Within HSE06, SiC2N4 in Pn-3m is found to have an average volume per atom of 21 Å³/atom.
Cl5GaNa4 in #12 (under biaxial strain of +1% in the (001) plane) was studied in r²SCAN, where its average volume per atom equals 23 Å³/atom.
MnNa2Se4Sn in #82 was studied in vdW-DF-cx, where its largest atomic spin magnetic moment equals 4.415 Bohr magnetons.
AgNi2IO6 in R3 (+2% biaxial strain in the (0001) plane) was studied in HISS (remark: not the ground state), where its magnetization M equals 0.4 Bohr magnetons per atom.
BaMgIn3 in I-4m2 was studied in AM05, where its N(E) within ~0.2 eV of E_F equals 0.325 states/eV per atom.
Within r²SCAN, SeZr3 in #63 (+4.5% uniaxial deformation along [010], cell otherwise fixed) is found to have a computed VBM–CBM gap of 0.0 eV.
GaNiPt4 in #65 (spin-unpolarized) was studied in BLYP (remark: doubtful: it includes the strain energy of another functional's geometry), where its ΔE relative to the ferromagnetic (FM) start equals 20.03 meV per Ni atom.
Within LDA, Hg2MgS2Se in #107 (remark: doubtful: it includes the strain energy of another functional's geometry) is found to have a heat of formation of -0.6 eV/atom.
Within PBEsol+DMFT, Co3Ni in #139 is found to have a largest persistent d-electron local moment in the paramagnet of 0.946 Bohr magnetons, a largest instantaneous d-shell magnetic moment of 1.661 Bohr magnetons and a mass enhancement m*/m of 2.549.
MgO2Zn in #8 (under biaxial strain of +0.8% in the (001) plane) was studied in rigid-ion Morse (force field), where its ΔE vs. the undeformed cell equals 0.709 meV/atom and its ⟨σ_∥⟩ (tension positive) equals 1.198 GPa.
Co2Fe5Ni5 in #12 (+1.12% shear deformation between [010] and [001]) was studied in PBEsol, where its magnetization M equals 1.6 Bohr magnetons per atom.
K2CuCl3 (potassium trichlorocuprate(I)) in #139 was studied in SCAN, where its average volume per atom equals 26 Å³/atom.
Within LDA, Hf4Pt3Pd in Pm is found to have an average volume per atom of 18 Å³/atom.
Within r2SCAN+D3(BJ), PbSeS in P-4m2 (remark: doubtful: it relaxed to a cell whose proportions differ from the given one's by over 8%) is found to have an average volume per atom of 28 Å³/atom.
Within r²SCAN, Ag2BeTe4Ti in #40 is found to have a CBM effective mass of 0.74 m_e.
Al5GaPAs2Sb3 in Cm was studied in SG4, where its average volume per atom equals 25 Å³/atom.
Hf3MgPt2 in #123 was studied in HSE06, where its N(E) within ~0.2 eV of E_F equals 0.544 states/eV per atom.
Cu2EuSi2 in #139 (P = 8 GPa) was studied in PBEsol, where its average volume per atom equals 15 Å³/atom.
Within HSE06, AlAsGaP in #25 (under biaxial strain of -2% in the (001) plane) is found to have a computed VBM–CBM gap of 1.7 eV.
Within HSEsol+SOC, C4H8N12S6 in #14 (remark: doubtful) is found to have a directional harmonic mean hole mass ⟨1/m_h*⟩⁻¹ of 1.733 m_e.
AlMoNiTa in #216 (+1.5% uniaxial deformation along [001], cell otherwise fixed) was studied in LDA, where its N(E) within ~0.2 eV of E_F equals 0.538 states/eV per atom and its ⟨v_F⟩ equals 2.271 10⁵ m/s.
Within r²SCAN, S4VZr in #82 is found to have a magnetization M of 0.2 Bohr magnetons per atom.
Within PBEsol, CuAu-type copper indium sulfide (-0.5% uniaxial strain parallel to [110]) is found to have an average volume per atom of 21 Å³/atom. In the lab, unstrained CuInS2 (I-42d) shows a volume of 21.22 Å³/atom (diffraction).
C3Mo2NTi2 in #166 was studied in r2SCAN+rVV10, where its average volume per atom equals 10 Å³/atom.
Within LDA (VWN), 1T-TaTe2 in P-3m1 is found to have a N(E) within ~0.2 eV of E_F of 0.623 states/eV per atom and a ⟨v_F⟩ of 4.889 10⁵ m/s.
Within HSEsol+SOC, Au7Ni2 in #162 (-1.5% uniaxial strain parallel to [1-100]) is found to have a N(E) within ~0.2 eV of E_F of 0.389 states/eV per atom.
Within r2SCAN+D3(BJ), Ga7InSe6Te2 in #156 (under biaxial strain of +0.8% in the (0001) plane) is found to have an average volume per atom of 27 Å³/atom.
CoNiP in P4/nmm (+3% biaxial strain in the (100) plane, other dimensions held) was studied in PBEsol, where its ΔE vs. the undeformed cell equals 30.31 meV/atom and its ⟨σ_∥⟩ (tension positive) equals 14.51 GPa.
Within r²SCAN, Al2FePd in #123 (lattice parameters set to FeNiAl2 values) is found to have a N(E) within ~0.2 eV of E_F of 0.204 states/eV per atom and a ⟨v_F⟩ of 6.499 10⁵ m/s.
AuGa6La in #123 (under biaxial strain of -3% in the (001) plane) was studied in PET-OMAD-S (machine-learned potential), where its ΔE vs. the undeformed cell equals 6.510 meV/atom and its ⟨σ_∥⟩ (tension positive) equals -1.719 GPa.
Within HSE06, Fe4MnCoPt4Ni2 in P4mm (remark: doubtful: the cell isn't fully relaxed) is found to have a heat of formation of -0.4 eV/atom.
Within PBEsol, Na2In2S3Te in C2 (on the lattice of Ag2In2S3Te) is found to have a directional harmonic mean hole mass ⟨1/m_h*⟩⁻¹ of 0.551 m_e.